Compound & Space group & Method & Result & measured \\
\hline
FePt$_6$Cu & Fm-3m & DFT (r2SCAN) & J$_s$ 0.45 T; spin polarisation P(E$_F$) 14 % & FePt6Cu (alloy, Pm-3m): saturation moment per atom = 0.5125 μB (5 K, SQUID magnetization at 5 T) \\
VSn & P6/mmm & DFT (r2SCAN) & J$_s$ 0.12 T; spin polarisation P(E$_F$) -12 % & - \\
Ti$_2$MnCo$_3$ & Cmmm & DFT (r2SCAN) & J$_s$ 0.90 T; spin polarisation P(E$_F$) 61 % & - \\
Mg$_2$Cr$_3$TiS$_8$ & R-3m & DFT (r2SCAN) & J$_s$ 0.43 T & - \\
Ag$_2$TcF$_8$ & C2/m & r²SCAN+rVV10 & J$_s$ 0.076 T; spin polarisation P(E$_F$) 100 % & - \\
MgCrO$_3$ & P-1 & r²SCAN+U & J$_s$ 0.48 T & - \\
Y$_8$Ge$_5$Te & I-4 & DFT (r2SCAN) & J$_s$ 0.065 T; spin polarisation P(E$_F$) 71 % & - \\
Ba$_4$CrNb$_3$O$_{12}$ & Im-3m & r²SCAN+U & J$_s$ 0.043 T; spin polarisation P(E$_F$) -100 % & - \\
FeTa4Se8 & P63/mmc & DFT (r2SCAN) & J$_s$ 0.14 T; spin polarisation P(E$_F$) 1 % & - \\
Mn$_6$Ni$_{16}$As$_7$ & Fm-3m & DFT (r2SCAN) & J$_s$ 0.84 T; spin polarisation P(E$_F$) -39 % & - \\
Sr$_3$Ir$_3$Zn & Cmcm & DFT (r2SCAN) & J$_s$ 0.013 T; spin polarisation P(E$_F$) 16 % & - \\
HgPuV2O8 & C2/m & DFT (r2SCAN) & J$_s$ 0.23 T & - \\
La$_2$Ni$_3$IrP$_4$ & P-4m2 & DFT (r2SCAN) & J$_s$ 0.093 T; spin polarisation P(E$_F$) 25 % & - \\
Ba$_2$PuHfO$_6$ & R-3 & r²SCAN+U & J$_s$ 0.30 T & - \\
Zr2Co12As7 & P-6 & DFT (r2SCAN) & J$_s$ 0.48 T; spin polarisation P(E$_F$) 71 % & - \\
MnHf$_3$Se$_8$ & R-3m & r²SCAN+rVV10 & J$_s$ 0.12 T; spin polarisation P(E$_F$) 51 % & - \\
Pd9Pt2Bi & P4/mmm & DFT (r2SCAN) & J$_s$ 0.15 T; spin polarisation P(E$_F$) -36 % & - \\
Rb$_3$Np$_3$ZrS$_8$ & R-3m & r²SCAN+rVV10 & J$_s$ 0.32 T & - \\
NiInS$_2$ & Cc & DFT (r2SCAN) & J$_s$ 0.14 T; spin polarisation P(E$_F$) -98 % & - \\
Cr$_5$Ge$_3$B & P6$_3$/mcm & DFT (r2SCAN) & J$_s$ 0.80 T; spin polarisation P(E$_F$) 46 % & - \\
WNi8Ir2 & P-1 & DFT (r2SCAN) & J$_s$ 0.16 T; spin polarisation P(E$_F$) -23 % & - \\
Co$_5$Ir$_2$ & C2/m & DFT (r2SCAN) & J$_s$ 1.59 T; spin polarisation P(E$_F$) -65 % & - \\
Eu2FeSbO7 & Imma & r²SCAN+U & J$_s$ 1.01 T & - \\
Sc$_7$Ni$_2$Te$_2$ & Imm2 & DFT (r2SCAN) & J$_s$ 0.034 T; spin polarisation P(E$_F$) 9 % & - \\